Simulation summary

TPSS gives a sheet of In2SeS (R3m) (2 layers) (remark: doubtful) an ionization potential (IP) of 6.07 eV.
MS2 gives a sheet of HfSSe (P3m1) (1 layer) (remark: doubtful) an ionization potential (IP) of 5.95 eV.
DFT (PBEsol) predicts that a (1 1 1) slab of vacancy-ordered double perovskite cesium hexachlorotellurate(IV) (Fm-3m) (18.7 Å film) has an ionization potential (IP) of 6.15 eV.
Experimentally, GaSe (P-6m2) has an ionisation energy of 5.4 eV (ultraviolet photoemission in ultrahigh vacuum). r²SCAN+D3(BJ) gives an isolated sheet of delta-gallium monoselenide (2 layers) an ionization potential (IP) of 5.68 eV.
DFT-LDA predicts that a tetragonal BaCuTeF(1 0 0) slab (P4/nmm) (4.3 Å film) has an ionization potential (IP) of 3.68 eV.
DFT (r2SCAN) gives a cubic rubidium silicofluoride(1 1 0) slab (Fm-3m) (9.2 Å film) an ionization potential (IP) of 8.52 eV.
WC gives the (100) surface of Mg4ZnO5 (C2/m) (4.3 Å film) an ionization potential (IP) of 4.13 eV.
Experiment gives SiO2 (amorphous) an ionisation energy of 9.4 eV. HSEsol predicts that the (001) surface of α-cristobalite SiO2 (P41212) (8.9 Å film) has an ionization potential (IP) of 9.40 eV.
As measured, In2O3 (Ia-3) has an ionisation energy of 8.15 eV. DFT-LDA gives the (0001) surface of corundum-type In2O3 (R-3c) (4.8 Å film) an ionization potential (IP) of 5.83 eV.
DFT-LDA gives a rhombohedral InGaMgO4(11-20) slab (R3m) (6.8 Å film) an ionization potential (IP) of 6.31 eV.
DFT (PBEsol) predicts that a trigonal In2GaAs3(11-20) slab (P3m1) (8.4 Å film) has an ionization potential (IP) of 4.95 eV.
DFT-LDA gives a tetragonal Ca2ZnN2(1 1 0) slab (I4/mmm) (10.0 Å film) an ionization potential (IP) of 3.86 eV.
DFT (PBE) gives the (100) surface of RbNaLi2O2 (Pmn21) (6.9 Å film) an ionization potential (IP) of 2.91 eV.
RPBE predicts that a trigonal In2AlP2As(11-20) slab (P3m1) (6.1 Å film) has an ionization potential (IP) of 5.11 eV.
DFT (PBEsol) predicts that a trigonal potassium germanium fluoride(10-10) slab (P-3m1) (14.6 Å film) has an ionization potential (IP) of 7.36 eV.
PBE+D3(BJ) gives a monoclinic digallium trisulfide(0 1 0) slab (6.6 Å film) an ionization potential (IP) of 5.96 eV.
In experiments on CsCl (Pm-3m), the ionisation energy is 7.71 eV (photoelectric threshold). HSE06+D3(BJ) predicts that the (110) surface of rock-salt CsCl (Fm-3m) (7.5 Å film) has an ionization potential (IP) of 6.23 eV.
DFT (r2SCAN) gives a monoclinic GaAlO3(0 1 0) slab (Cc) (11.2 Å film) an ionization potential (IP) of 7.39 eV.
PBE+D3(BJ) gives a sheet of Au2SO4 (Fddd) (2 layers) an ionization potential (IP) of 5.74 eV.
DFT (PBEsol) gives an isolated sheet of HfZrN2Cl2 an ionization potential (IP) of 6.62 eV.
HSE06@PBE gives a monoclinic magnesium metagermanate(0 0 1) slab (C2/m) (11.9 Å film) an ionization potential (IP) of 8.48 eV.
hybrid DFT (HSE06) gives an isolated sheet of moly disulfide an ionization potential (IP) of 6.40 eV.
HSE06@PBE gives an isolated sheet of trigonal MoSSe (P-3m1) (5 layers) (remark: doubtful) an ionization potential (IP) of 5.49 eV.
hybrid DFT (HSE06) gives a sheet of Mg4CaZnCl12 an ionization potential (IP) of 9.07 eV.